DFT results

Compound & Space group & System & Method & Remark & Result & expt. \\
\hline
La$_2$Ni$_3$Pd$_4$ & Fmmm, #69 & - & HSE & - & mean density of states in a window of roughly ±0.4 eV centred on E$_F$ 0.449 states/eV per atom & - \\
NbNiSi & Pnma, #62 & - & HISS & - & mean density of states in a window of roughly ±0.4 eV centred on E$_F$ 0.376 states/eV per atom & - \\
Sn$_2$HfSiO$_6$ & R3, #146 & - & rVV10 & - & bulk elastic modulus 46 GPa & - \\
Y6FeIn2 & P-62m & neutral In-on-Y antisite (14-fold site), 27-atom cell & HSE & - & mean density of states in a window of roughly ±0.4 eV centred on E$_F$ 0.653 states/eV per atom; spin polarisation of the electronic states near the Fermi level 6.63 %; cell spin magnetic moment 1.109 μB; largest local magnetic moment (spin contribution) 2.814 μB & - \\
(11$\bar{2}$0) CdHgZnTe$_3$ surface & P3m1, #156 & film 9.0 angstroms in thickness & LDA & - & calculated minimum direct energy gap 1.232 eV & - \\
TaSn$_2$S$_4$Se$_2$ & Cm, #8 & free-standing 2D crystal, 1 monolayer & vdW-DF-cx & - & mean density of states in a window of roughly ±0.2 eV centred on E$_F$ 0.199 states/eV per atom & - \\
UV$_2$O$_6$ & P$\bar{3}$1m, #162 & - & GGA-PBEsol & - & cell parameter a 4.927 Å; c-axis length 4.807 Å & a = 4.986, c = 4.755 Å (diffraction) \\
Gd$_2$Pd$_6$In & P$\bar{3}$m1, #164 & - & MACE-MPA-0 (machine-learned potential) & - & Voigt–Reuss–Hill shear modulus 22.62 GPa; VRH-averaged elastic modulus E 62.89 GPa; stiffness matrix element C11 166.8 GPa; stiffness matrix element C12 70.67 GPa; stiffness matrix element C13 72.49 GPa; stiffness matrix element C33 110.2 GPa & - \\
Ni3Al2ZnGa & C2/m & - & r²SCAN & - & ΔE$_f$ -0.42 eV per atom & - \\
KSrSb & P6$_3$/mmc, #194 & Ca substituting for K (Ca$_{K}$), substitution level 1/16 & LDA & doubtful & substitution energy E$_{sub}$ 0.40 eV & - \\
(010) KNaZnO$_2$ surface & C2/c, #15 & film 9.6 angstroms in thickness & r2SCAN+D4 & - & electron affinity (EA) 0.87 eV & - \\
Mn$_5$Ga$_6$ & Immm, #71 & - & HSE12 & - & calculated band gap 0.00 eV & - \\
LaScNi2Si2 & P-3m1 & (11-20) surface, 6.2 Å film & EV93 & - & mean density of states in a window of roughly ±0.2 eV centred on E$_F$ 0.839 states/eV per atom & - \\
MnFe3Co3 & R3m & - & MEAM (force field) & - & bulk elastic modulus 181 GPa & - \\
CsInBr3 & Fm-3m & (110) surface, 8.0 Å film & HISS & doubtful: it includes the strain energy of another functional's geometry & surface formation energy 0.08 J/m^2 & - \\
Ca3SiO & Imma & As substituting for O, 1 in 6 & r2SCAN+D3(BJ)-ATM & - & substitution energy E$_{sub}$ 6.89 eV & - \\